compound & case & functional & calculated smallest direct gap [eV] & energy relative to the unstrained cell [meV/atom] & mean in-plane stress, positive in tension [GPa] & expt. \\
\hline
spinel Si3N4 & +3% biaxial strain in the (111) plane & HSE06 & 3.978 & 37.82 & 23.25 & unstrained Si3N4 (cubic spinel, Fd-3m): band gap 4.8 eV (powder, soft X-ray absorption and emission spectroscopy) \\